Computed values

Compound; Space group; System; measured; Theory; Remark; Result
double hexagonal close-packed Mg; -; -; -; CHGNet 0.3.0 (machine-learned potential); -; mean atomic volume 22.9 Å³ per atom
trigonal GaInCu2O4; P-3m1, No. 164; -; -; WC; -; formation energy per atom -1.26 eV atom⁻¹
orthorhombic Ti2LaKO6; Amm2, No. 38; +2% axial strain along [001] at fixed cross-section; -; PBE; -; static dielectric constant 153.4
orthorhombic Pb2C; Imm2, No. 44; P = 4 GPa; -; PBEsol; -; N(E) within ~0.2 eV of E_F 0.336 states/eV per atom
rhombohedral MnTe; R-3m, No. 166; -; MnTe (P63/mmc): volume = 25.70 Å³/atom (300 K, diffraction); PET-OMat-S (machine-learned potential); -; mean atomic volume 23.9 Å³ per atom
trigonal Sc3C2I; P-3m1, No. 164; -; -; PBEsol; -; mean atomic volume 16.5 Å³ per atom
YAlN2; P4/mmm; -; -; PBEsol; -; electron band mass 0.10 mₑ
tetragonal Rh2FeMn; P4/mmm, No. 123; -; -; PBEsol; -; magnetic moment 0.00 μB/atom
hexagonal MoTiN2; P-6m2, No. 187; -; -; PBEsol; -; mean atomic volume 9.7 Å³ per atom
Ga3PAs2; Cm; -2% uniaxial strain along [010]; -; GLLB-SC; -; computed VBM–CBM gap 1.11 eV
tetragonal K2SbBiO6; P4/mmm, No. 123; P = 4 GPa; -; WC; -; N(E) within ~0.2 eV of E_F 0.353 states/eV per atom
trigonal AlWN2; P3m1, No. 156; -; -; AM05; -; formation energy per atom -0.76 eV atom⁻¹
TiTaO4; I-4m2; -1% uniaxial strain along [100]; -; PBE; -; "N(E) within ~0.2 eV of E_F 0.646 states/eV per atom; electron spin polarization in an energy window around E_F 88.01 %; maximum site-projected spin moment 0.663 Bohr magnetons; total energy per atom referenced to zero strain -0.281 meV/atom; stress along the uniaxial loading direction (positive for tension) -0.848 GPa"
hexagonal InV2C; P63/mmc, No. 194; -; -; SevenNet-l3i5 (machine-learned potential); -; mean atomic volume 13.5 Å³ per atom
trigonal Ni3Co5SiGe3; P3m1, No. 156; -; -; RPBE; doubtful: it includes the strain energy of another functional's geometry; formation energy per atom -0.14 eV atom⁻¹
hexagonal Cu2La2I; P-6m2, No. 187; -; -; PET-OMat-S (machine-learned potential); -; mean atomic volume 27.7 Å³ per atom